{"formula": "TiMn6Ge6", "sg": "P6/mmm", "xc": "r2SCAN", "volume [Å³ per atom]": 13.9}
{"formula": "hexagonal BaVSe3", "sg": "P6_3/mmc", "xc": "r2SCAN", "volume [Å³ per atom]": 25.4, "experiment": "volume 24.87 Å³/atom (diffraction)"}